Cs2NaScF6 (P4/mmm) | PET-MAD-S 1.6 (machine-learned potential) | formation energy: -3.6 eV per atom
Li5NCl2 (R-3m) | r2SCAN+D3(BJ) | formation energy: -1.3 eV per atom
orthorhombic Ag4 Al1 Cu3 (Pmm2, No. 25) | PET-OMAD-S (machine-learned potential) | formation energy: 0.0 eV per atom
LuNbO4 (P2/c) | DFT-PBE (remark: doubtful: it includes the strain energy of another functional's geometry) | formation energy: -3.1 eV per atom
orthorhombic Mo1 Si6 Ti2 (C222, No. 21) | DFT (LDA) (remark: doubtful: it includes the strain energy of another functional's geometry) | formation energy: -0.6 eV per atom
monoclinic Al3 Ga2 In1 P6 (Cm, No. 8) | DFT (LDA) (remark: doubtful: it includes the strain energy of another functional's geometry) | formation energy: -0.5 eV per atom
trigonal ordered In<sub>0.5</sub>Ga<sub>0.5</sub>Se (P3m1, No. 156) | DFT (LDA) (remark: doubtful: it includes the strain energy of another functional's geometry) | formation energy: -0.5 eV per atom
TiTaO4 (I-4m2) | DFT-PBEsol (remark: doubtful: it includes the strain energy of another functional's geometry) | formation energy: -2.9 eV per atom
monoclinic Ge2 Ni1 Pd1 (P2<sub>1</sub>/m, No. 11) | BLYP (remark: doubtful: it includes the strain energy of another functional's geometry) | formation energy: -0.2 eV per atom
VSn4S10 (C2/m) | DFT (LDA) (remark: doubtful: it includes the strain energy of another functional's geometry) | formation energy: -0.6 eV per atom
InGaAl2P4 (Pm) | DFT-r2SCAN | formation energy: -0.6 eV per atom
hexagonal Cu4 Si2 Zr3 (P-62m, No. 189) | DFT-PBE (remark: doubtful: it includes the strain energy of another functional's geometry) | formation energy: -0.5 eV per atom
rhombohedral Ni1 Pt1 Sn2 Zr2 (R3m, No. 160) | MACE-MPA-0 (machine-learned potential) | formation energy: -0.8 eV per atom
YSc2In2N5 (Imm2) | DFT-r2SCAN | formation energy: -1.2 eV per atom
rhombohedral S1 Sb2 Se1 Te1 (R3m, No. 160) | PBE+D3 | formation energy: -0.3 eV per atom
orthorhombic Al1 As3 Ga1 In1 (Imm2, No. 44) | DFT-r2SCAN (remark: doubtful: it includes the strain energy of another functional's geometry) | formation energy: -0.5 eV per atom
tetragonal ordered InAs<sub>0.75</sub>Sb<sub>0.25</sub> (I-42m, No. 121) | DFT-r2SCAN (remark: doubtful: it includes the strain energy of another functional's geometry) | formation energy: -0.4 eV per atom
tetragonal Hf1 O6 Pb1 Sr1 Zr1 (I-4, No. 82) | DFT-PBE (remark: doubtful: it includes the strain energy of another functional's geometry) | formation energy: -2.9 eV per atom
A-type Sc<sub>2</sub>O<sub>3</sub> | DFT-PBEsol | formation energy: -3.6 eV per atom; vs lab value: Sc2O3 (Ia-3): formation enthalpy -1909.9 kJ/mol, or -3.959 eV/atom (298 K)
monoclinic C1 Li1 Na1 O3 (C2/m, No. 12) | MACE-MPA-0+D3(BJ) (machine-learned potential) | formation energy: -1.9 eV per atom
Mg2Pt3O8 (R-3m) | DFT-PBEsol | formation energy: -1.3 eV per atom
Pt2SSeTe2 (P3m1), sheet, 1 layer | PBE+D3(BJ) | formation energy: -0.2 eV per atom
triclinic Hf1 Li7 Na1 O6 (P1, No. 1) | WC (remark: doubtful: it includes the strain energy of another functional's geometry) | formation energy: -2.2 eV per atom
monoclinic Si4 Ti1 V1 (P2/c, No. 13) | DFT (LDA) | formation energy: -0.6 eV per atom
monoclinic Ca1 O6 Sr1 W1 Zn1 (Pc, No. 7) | vdW-DF-C09 | formation energy: -2.9 eV per atom
cubic Nb<sub>3</sub>Sn | DFT-PBE | formation energy: -0.2 eV per atom; vs lab value: NbSn0.3333 (alloy, Pm-3n): formation enthalpy -21.59 kJ/mol (298 K, Knudsen effusion mass spectrometry at high temperature)
orthorhombic As2 Ga3 P1 (Pmn2<sub>1</sub>, No. 31) | PET-MAD-S 1.6+D3(BJ) (machine-learned potential) | formation energy: -0.5 eV per atom
hexagonal Ag2 Cr3 Se6 Te1 (P-62m, No. 189) | rev-vdW-DF2 (remark: doubtful: it includes the strain energy of another functional's geometry) | formation energy: -0.2 eV per atom
monoclinic ordered Sr<sub>2</sub>Mg<sub>0.5</sub>Zn<sub>0.5</sub>B<sub>2</sub>O<sub>6</sub> (C2/m, No. 12) | RPBE (remark: doubtful: it includes the strain energy of another functional's geometry) | formation energy: -2.5 eV per atom
trigonal ordered In<sub>0.5</sub>Ga<sub>0.5</sub>As (P3m1, No. 156) | DFT-PBEsol | formation energy: -0.2 eV per atom
orthorhombic ordered ZnS<sub>0.8</sub>Se<sub>0.2</sub> (Imm2, No. 44) | DFT (LDA) (remark: doubtful: it includes the strain energy of another functional's geometry) | formation energy: -0.8 eV per atom
monoclinic Mo1 Re1 S4 (Pm, No. 6), sheet, 1 ML | r2SCAN+rVV10 (remark: doubtful: it includes the strain energy of another functional's geometry) | formation energy: -0.7 eV per atom